Calculated properties

crystal  symmetry  system  functional  remark  result  observed
SnPtS2Se2  Pm, no. 6  Bi-for-Se substitution (next to 1 Pt and 2 Sn), 1-in-8 replacement  r²SCAN+D3(BJ)  -  energy of substitution 1.5 eV  -
Si2CGe  P3m1  -  DFT-LDA  -  density of states N(E) averaged over approximately E_F ± 0.2 eV 0.182 states/eV per atom  -
W2MoS4Se2  -  P-for-Se substitution (next to 2 Mo and 1 W) in a sheet, 1-in-6 replacement  HSE06 hybrid DFT  -  theoretical energy gap between occupied and unoccupied states 0.000 eV  -
ordered Si1.5Ge0.5C  I-4m2, no. 119  -  PET-MAD-S 1.6 (machine-learned potential)  -  lowest optical-branch frequency at the BZ center (negative for an imaginary mode) 163.1 cm-1  -
ordered InP0.4As0.6  R3m, no. 160  -  GGA-PBEsol  -  atomic volume 27 A^3/atom  -
ordered InSe0.75S0.25  Cm, no. 8  freestanding sheet, 2 ML  PBE+D3(BJ)  doubtful  reciprocal of the direction-averaged inverse hole effective mass 2.444 m₀  -
ordered Ge0.375Sn0.375Si0.25  Cm, no. 8  -  GGA-PBE  -  formation energy per atom 0.2 eV per atom  -
GeSi8C3  Cm  neutral Ge-on-C antisite (site 1 of 3), 36-atom cell  SCAN  -  density of states N(E) averaged over approximately E_F ± 0.4 eV 0.085 states/eV per atom  -
(0001) dhcp silver surface  -  4.7 Å thin film  PBE+D3(BJ)  -  density of states N(E) averaged over approximately E_F ± 0.2 eV 0.300 states/eV per atom  -
PtGa  -  thin film exposing the (001) face, thickness ≈ 8 Å, Co substituted for the outermost Pt  GGA-PBE  -  magnetic moment per atom 0.2 μ_B/atom  -
TaVO5  Pnma, no. 62  Ti-for-vanadium substitution, 1-in-4 replacement  r2SCAN meta-GGA  doubtful  net spin magnetic moment per cell 0.500 Bohr magnetons; largest atomic spin magnetic moment 0.084 Bohr magnetons  -
NbW2MoS8  P-6m2, no. 187  neutral S monovacancy (site 3 of 4), 36-atom cell, chemical potentials of the pure elements  PBE+D3(BJ)  -  E_f 3.5 eV  -
ordered MoSe0.25Te1.75  P3m1, no. 156  neutral Mo antisite on the Te site (site 5 of 7), supercell of 36 atoms  r2SCAN meta-GGA  doubtful: the moment doesn't fit the electron count, so bands are partly filled on this k-mesh  net spin magnetic moment per cell 0.617 Bohr magnetons; largest atomic spin magnetic moment 0.392 Bohr magnetons  -
dicobalt boride  -  thin film exposing the (101) face, with a thickness of about 8 Å  GGA-PBEsol  -  magnetic moment per atom 0.7 μ_B/atom  -
LiC12  P6/mmm  sheet, 2 layers  PBE+D3(BJ)  -  electronic density of states at the Fermi level N(E_F) 0.135 states/eV per atom  -
(001) bcc tantalum surface  -  8.2 Å thin film  EAM (force field)  -  surface formation energy 2.3 J m⁻²  Ta (Im-3m): mean surface energy = 2.5 J/m² (solid at melting point)
NbAs2  I4/mmm  (110) surface, 7.2 Å film  GGA-PBEsol  -  mean nearest-neighbour distance 2.651 Å; separation of the film's two opposite outermost atomic planes 5.048 Å; shortest interatomic distance 2.591 Å  -
As3P  R-3m  -  r²SCAN+D3(BJ)  -  theoretical energy gap 0.0 eV  -
(110) chalcopyrite copper indium sulfide surface  I-42d, no. 122  7.9 Å thin film  PBE+D3  -  theoretical energy gap 0.7 eV  bulk CuInS2 (chalcopyrite, I-42d): band gap = 1.55 eV
tantalum carbide  -  thin film exposing the (001) face, thickness ≈ 11 Å, V substituted for the outermost Ta  GGA-PBEsol  -  workfunction 4.5 eV  -
BiSc3Se2Te3S  -  freestanding sheet  DFT-LDA  doubtful  E_vac − E_VBM 6.0 eV  -
ordered Sn0.5Ge0.3Si0.2  Cm, no. 8  -  GGA-PBE  -  formation energy per atom 0.1 eV per atom  -
BiInSe3  R3m  sheet, 3 layers  PBEsol+D3(BJ)  doubtful  E_vac − E_VBM 6.0 eV  -
corundum-type indium(III) oxide  R-3c, no. 167  Ge-for-In substitution, 1-in-16 replacement  WC  doubtful: it includes the strain energy of another functional's geometry  energy of substitution 0.6 eV  -
ordered Hf0.5Ti0.5O2  P21/m, no. 11  neutral F in an interstitial position, 24-atom cell, chemical potentials of the pure elements  SevenNet-l3i5 (machine-learned potential)  -  E_f -1.6 eV  -
(010) Al6P2As3Sb surface  Cm, no. 8  12.1 Å thin film  GGA-PBEsol  -  electron affinity 3.9 eV  -
Sr2Ca2InBi  Pmm2  -  r2SCAN meta-GGA  -  ρ 4.278 g/cc; mean nearest-neighbour distance 3.298 Å; mean Ca–neighbor distance (12 nearest neighbors) 3.796 Å; mean Sr–neighbor distance (12 nearest neighbors) 3.823 Å  -
ordered W0.5Mo0.5Te2  Pmma, no. 51  -  PBE0@PBE  -  theoretical energy gap 1.8 eV  -
Si5C  P-6m2  Sn substituting for Si (site 3 of 5), 1 in 30  r2SCAN meta-GGA  -  unit cell dimension a 3.595 Å; unit-cell edge length c 18.21 Å; ⟨d⟩ from the doped site to its 4 NNs 2.472 Å; ΔV_atom/V_atom 1.841 %  -
HfZr2Se6  P-3m1, no. 164  Bi-for-Zr substitution, 1-in-8 replacement  GGA-PBEsol  doubtful  net spin magnetic moment per cell 0.000 Bohr magnetons; largest atomic spin magnetic moment 0.000 Bohr magnetons  -
monoclinic gallium(III) sulfide  Cc, no. 9  -  r²SCAN+rVV10  -  arithmetic mean of the Voigt and Reuss shear moduli 28.13 GPa; VRH Young's modulus 68.95 GPa; Poisson's ratio (Voigt–Reuss–Hill average) 0.226; longitudinal sound velocity v_l (polycrystalline) 4.663 km/s; polycrystalline shear wave velocity 2.775 km/s; Debye temperature (elastic) 329.3 K  -
Ge2SSe  Pmc21  sheet, 2 layers  DFT-LDA  doubtful  E_vac − E_VBM 4.8 eV  Ge2SSe (alloy, Pnma): ionisation energy = 5.6 eV (XPS)